Computed values

We ran EAM (force field) on NiAu5 in No. 10 and found that its volume is 16.1 Å³ per atom.
When Mg3Lu4Al in P4/mmm is calculated with GGA-PBEsol, the volume is 23.8 Å³ per atom.
When InAl2GaP3Sb in No. 46 is calculated with r²SCAN, the volume is 23.7 Å³ per atom.
We ran GGA-PBEsol on As2SnTeSe4 in No. 1 and found that its volume is 29.7 Å³ per atom.
When TaAg8 in I4/mmm is calculated with PET-OMat-S (machine-learned potential), the volume is 17.8 Å³ per atom.
When Na5H4F in No. 166 (-0.5% biaxial strain in the (0001) plane) is calculated with HSE, the volume is 13.4 Å³ per atom.
We ran DFT-LDA on Sr4CoAg3 in R-3m (remark: not the ground state) and found that its volume is 24.2 Å³ per atom.
We ran PET-OMat-S (machine-learned potential) on NaAg2AlF6 in No. 225 (at 4.5 GPa) and found that its volume is 12.3 Å³ per atom.
We ran SevenNet-l3i5 (machine-learned potential) on NiCo5Ge3 in No. 193 and found that its volume is 11.6 Å³ per atom.
We ran HSE06+D3 on C4H5BrClN3 in No. 2 (+3% biaxial strain in the (001) plane) and found that its volume is 12.6 Å³ per atom. Experimentally, unstrained C4H5BrClN3 (P-1) has a volume of 11.97 Å³/atom (158 K, diffraction).
When CaRu2BPb2 in P4/mmm is calculated with LAK, the volume is 20.7 Å³ per atom.
When CuO in No. 131 is calculated with SG4, the volume is 10.7 Å³ per atom. In experiments on CuO (C2/c), the volume is 10.13 Å³/atom (diffraction).